Computed values

In experiments on unstrained InSb (F-43m), the volume is 34.12 Å³/atom (diffraction). We ran r2SCAN meta-GGA on InSb (indium antimonide) (+2.4% [110] uniaxial strain) and found that its mean atomic volume is 36 Å^3/atom.
When GaMo2C [R3m, rhombohedral] is calculated with optB86b-vdW, the mean atomic volume is 13 Å^3/atom.
We ran r2SCAN meta-GGA on Ga3AlS2Se4 [Cm, monoclinic] and found that its mean atomic volume is 28 Å^3/atom.
We ran r2SCAN meta-GGA on NiTiTa2 [P4mm, tetragonal] and found that its mean atomic volume is 16 Å^3/atom.
In experiments on unstrained CaO (Fm-3m), the volume is 13.94 Å³/atom (298 K, diffraction). We ran r2SCAN meta-GGA on CaO (quicklime) (-1.5% [110] uniaxial strain) and found that its mean atomic volume is 14 Å^3/atom.
When Sn2Sc6SiTe3 [C2/m, monoclinic] (pressure: 1.5 GPa) is calculated with PET-OMAD-S (machine-learned potential), the mean atomic volume is 23 Å^3/atom.
When B3 beryllium sulfide ((110) in-plane biaxial strain of +2%) is calculated with r2SCAN meta-GGA, the mean atomic volume is 15 Å^3/atom.
When YInS2 [R3m] is calculated with HSE06 hybrid DFT, the mean atomic volume is 26 Å^3/atom.
When GaZnLa2 [Pmm2, orthorhombic] is calculated with DFT (PBEsol), the mean atomic volume is 24 Å^3/atom.
When ScIn2GaN4 [C2/m] is calculated with PET-OMat-S (machine-learned potential), the mean atomic volume is 12 Å^3/atom.
When GeSiC2 [P-6m2] (+1% uniaxial strain along [11-20]) is calculated with GFN1-xTB (tight binding), the mean atomic volume is 18 Å^3/atom.
We ran r2SCAN+SOC on GaAl3Pt4Ge4 [P-43m, cubic] and found that its mean atomic volume is 17 Å^3/atom.
In the lab, C4N6 (Cmce) at ambient pressure shows a volume of 14.21 Å³/atom (150 K, diffraction). When C4N6 [Cmce, orthorhombic] (pressure: 2 GPa) is calculated with rVV10, the mean atomic volume is 12 Å^3/atom.
We ran HSEsol on Tl5CuY [P4/mmm, tetragonal] and found that its mean atomic volume is 24 Å^3/atom.
When B2NP [P-4m2] (-1.5% biaxial strain in the (110) plane) is calculated with PET-OMat-S (machine-learned potential), the mean atomic volume is 8 Å^3/atom.
When Li3TaTe4 [P-43m] is calculated with DFT (PBEsol), the mean atomic volume is 35 Å^3/atom.